Computed values

rev-vdW-DF2 predicts that COS [#160] (at 4.5 GPa) has a lowest Γ-point phonon frequency excluding acoustic modes (imaginary reported as negative) of 172.0 1/cm.
HLE17 gives MgBeCd$_2$Te$_4$ [#156] (on the lattice of MgBeZn2Te4) a reciprocal of the direction-averaged inverse hole effective mass of 0.469 mₑ.
DFT (PBEsol) gives CrCu$_3$ [#139] a Young's modulus (Voigt–Reuss–Hill average) of 177.0 GPa, a highest Γ-point phonon frequency of the simulation cell of 273.3 1/cm, a Poisson's ratio ν$_H$ in the Hill approximation of 0.305, a polycrystalline longitudinal sound velocity of 5.360 km s⁻¹, a polycrystalline shear wave velocity of 2.840 km s⁻¹ and a Debye temperature from elastic wave velocities of 413.1 K.
DFT (PBEsol) gives VNb$_2$Si$_2$C$_5$ [#156] an average DOS within approximately ±0.2 eV of the Fermi level of 0.527 states/eV per atom.
r²SCAN+D3(BJ) gives YAl$_2$B$_5$N$_8$ [#156] an average DOS within approximately ±0.4 eV of the Fermi level of 0.080 states/eV per atom.
DFT (PBEsol) gives LuInH$_4$F$_2$ [#139] an E$_{form}$ of -1.06 eV atom⁻¹.
r2SCAN meta-GGA gives Sr2FeZnO6 [Fm-3m] (at 6 GPa) a lattice constant a of 7.654 angstrom, a ρ$_{calc}$ of 5.813 g cm⁻³, an average nearest-neighbor distance of 2.024 angstrom, a minimum first-shell distance around Zn of 1.994 angstrom, a d$_{max}$ from Zn to its first coordination shell of 1.994 angstrom and a volume change of -3.749 %.
MS1 gives Zr$_2$VS$_4$Te$_2$ [#8] a magnetic moment per atom of 0.16 μB/atom.
HSE06 hybrid DFT gives MgZnO2 [P3m1] (-1.5% uniaxial strain along [11-20]) a calculated smallest direct gap of 3.489 eV. In experiments on MgZnO2 (alloy, P63mc), the band gap is 4.5 eV (film).
DFT-LDA gives rocksalt CdO an average DOS within approximately ±0.4 eV of the Fermi level of 0.299 states/eV per atom.
DFT (PBEsol) gives Ni$_3$AgCuGa$_3$ [#25] an E$_{form}$ of -0.14 eV atom⁻¹.
HSE06 hybrid DFT predicts that C$_4$H$_7$I$_2$NTe$_2$ [#9] (+1.2% uniaxial strain along [001]) has a lattice constant a of 18.76 angstrom, a b-axis length of 6.418 angstrom, a c of 13.75 angstrom, a ρ$_{calc}$ of 3.129 g cm⁻³, an average nearest-neighbor distance of 1.481 angstrom and a minimum first-shell distance around I of 2.775 angstrom.
optPBE-vdW gives Y4GeBiSe2 [Imma] an average DOS within approximately ±0.4 eV of the Fermi level of 0.293 states/eV per atom.
DFT-LDA gives NiGa$_2$P$_3$ [#8] a V/N of 18.2 Å3/atom.
HSE06 hybrid DFT gives HfZrPtS$_6$ [#8] a calculated band gap of 1.89 eV.
SevenNet-0 (machine-learned potential) gives Cs$_2$N$_3$Br [#127] a VRH shear modulus G of 6.20 GPa, a Young's modulus (Voigt–Reuss–Hill average) of 15.68 GPa, a second-order elastic constant C$_{11}$ of 20.65 GPa, a second-order elastic constant C$_{12}$ of 8.27 GPa, a second-order elastic constant C$_{13}$ of 5.30 GPa and a second-order elastic constant C$_{33}$ of 20.78 GPa.